We ran DFT (PBE) on Bi_Ge in Sn2CGe (space group P3m1) (1 of 9 replaced) and found that its lattice constant a is 3.968 Å, its lattice constant c is 6.778 Å, its mean distance from the doped site to its 4 nearest neighbours is 2.855 Å and its change in volume per atom is 2.260 %.

When Sb substituting for S (next to 2 Nb and 1 W) in NbWS2Se2 (space group Cm) (1 in 12) is calculated with PBE+D3(BJ), the lattice constant a is 12.38 Å, the lattice constant b is 3.286 Å, the lattice constant c is 5.707 Å, the mean distance from the doped site to its 3 nearest neighbours is 2.838 Å and the change in volume per atom is 1.010 %.

When Br_Te (site 5 of 5) in ordered Cd0.8Zn0.2Te (space group Cm) (1 of 15 replaced) is calculated with DFT (PBEsol), the lattice constant a is 7.872 Å, the lattice constant b is 4.534 Å, the lattice constant c is 18.73 Å, the mean distance from the doped site to its 4 nearest neighbours is 2.838 Å and the change in volume per atom is 0.502 %.

We ran DFT (PBEsol) on a freestanding sheet of niobium(IV) sulfide and found that its lattice constant a is 3.328 Å, its mean distance to the nearest neighbour is 2.462 Å, its height between the outermost atoms is 3.080 Å and its mean distance from Nb to its 6 nearest neighbours is 2.462 Å.

We ran DFT (PBEsol) on ordered PdSe0.5S1.5 (space group Pc) and found that its lattice constant a is 7.415 Å, its lattice constant b is 5.533 Å, its lattice constant c is 5.623 Å, its density is 5.587 g/cm³, its mean distance to the nearest neighbour is 2.218 Å and its β of the conventional cell is 90.63 °.

We ran DFT (PBEsol) on P_O in bismuth oxytelluride (space group I4/mmm) (P doping level: 10%) and found that its lattice constant a is 4.031 Å, its lattice constant c is 12.86 Å, its mean distance from the doped site to its 4 nearest neighbours is 2.601 Å and its change in volume per atom is 5.135 %.

When Pb_Sb in ScGe2SbTe5 (space group P3m1) (1 of 4 replaced) is calculated with rev-vdW-DF2, the lattice constant a is 4.203 Å, the lattice constant c is 17.25 Å, the mean distance from the doped site to its 6 nearest neighbours is 3.200 Å and the change in volume per atom is 0.564 %.

When O_C (next to 2 Hf and 4 Ta) in Ta3HfC4 (space group Pm-3m) (1 of 16 replaced) is calculated with DFT (r2SCAN), the lattice constant a is 4.503 Å, the mean distance from the doped site to its 6 nearest neighbours is 2.368 Å and the change in volume per atom is 0.182 %.

When NiPt2Fe (space group C2/m) is calculated with DFT (PBE), the lattice constant a is 5.466 Å, the lattice constant b is 5.466 Å, the lattice constant c is 3.681 Å, the density is 15.24 g/cm³, the mean distance to the nearest neighbour is 2.668 Å and the mean distance from Ni to its 12 nearest neighbours is 2.690 Å. In experiments on NiPt2Fe (ferronickelplatinum, P4/mmm), the density is 15.39 g/cm³.

We ran DFT (PBE) on In_Hg in HgCd2S2Se (space group P3m1) (1 of 4 replaced) and found that its lattice constant a is 4.285 Å, its lattice constant c is 10.53 Å, its mean distance from the doped site to its 4 nearest neighbours is 2.619 Å and its change in volume per atom is 1.066 %.

We ran DFT (r2SCAN) on AlBNSb (space group P3m1) and found that its lattice constant a is 3.412 Å and its lattice constant c is 5.764 Å.

We ran DFT (PBE) on GaF3 (space group R-3c) and found that its lattice constant a is 5.089 Å, its lattice constant c is 13.38 Å and its density is 4.207 g/cm³. In experiments on GaF3 (R-3c), a = 5.012, c = 12.99 Å (293 K, diffraction) and the density is 4.47 g/cm³ (trigonal, heated in F2 at 630 C).